- monoclinic SrC2N2Se2 in C2/c, No. 15: PET-MAD-S 1.6 (machine-learned potential) volume 20.8 Å³/atom
- monoclinic PtPd2NiGe4 in Pm, No. 6, -2.25% biaxial strain in the (001) plane: PET-OMat-S (machine-learned potential) volume 15.7 Å³/atom
- magnesium aluminum oxide spinel: rigid-ion Morse (force field) volume 9.4 Å³/atom; vs measured: volume = 9.45 Å³/atom (diffraction)
- AgTe in F-43m: MACE-MPA-0 (machine-learned potential) volume 32.5 Å³/atom; vs measured: AgTe (Pnma): volume = 25.74 Å³/atom (diffraction)
- Sb in P63/mmc: DFT-PBE volume 27.5 Å³/atom; vs measured: volume = 25.11 Å³/atom (diffraction)
- rhombohedral InGaZnO4 (indium gallium zinc oxide) in R3m, No. 160, -1% biaxial strain in the (0001) plane: DFT-PBEsol volume 11.5 Å³/atom
- ZrTiSiGe in Pmm2: DFT-PBEsol volume 16.5 Å³/atom
- tetragonal Hf4WN5 in I4/mmm, No. 139: DFT-PBE volume 11.4 Å³/atom
- orthorhombic CePtSi2 in Cmcm, No. 63: CHGNet 0.3.0 (machine-learned potential) volume 18.7 Å³/atom; vs measured: volume = 18.99 Å³/atom (diffraction)
- Si9Ge3N16 in P1, -0.5% biaxial strain in the (100) plane: DFT-r2SCAN volume 10.8 Å³/atom
- wurtzite gallium(III) phosphide in P6_3mc, No. 186: GFN1-xTB (tight binding) volume 22.5 Å³/atom; vs measured: GaP (F-43m): volume = 20.24 Å³/atom (diffraction)
- trigonal NiAg2In in P3m1, No. 156, at 8 GPa: DFT-PBEsol volume 15.4 Å³/atom
- wurtzite indium(III) arsenide in P6_3mc, No. 186, +1% biaxial strain in the (0001) plane: DFT-PBEsol volume 28.5 Å³/atom; vs measured: unstrained InAs (F-43m): volume = 27.79 Å³/atom (diffraction)
- TiMoCo4 in F-43m, +1.5% uniaxial strain along [111]: MACE-MPA-0 (machine-learned potential) volume 12.3 Å³/atom
- tetragonal Cd5S2SeTe2 in I-4m2, No. 119: DFT-PBE volume 30.6 Å³/atom
- trigonal Al4PBi2Sb in P3m1, No. 156: SevenNet-0 (machine-learned potential) volume 29.0 Å³/atom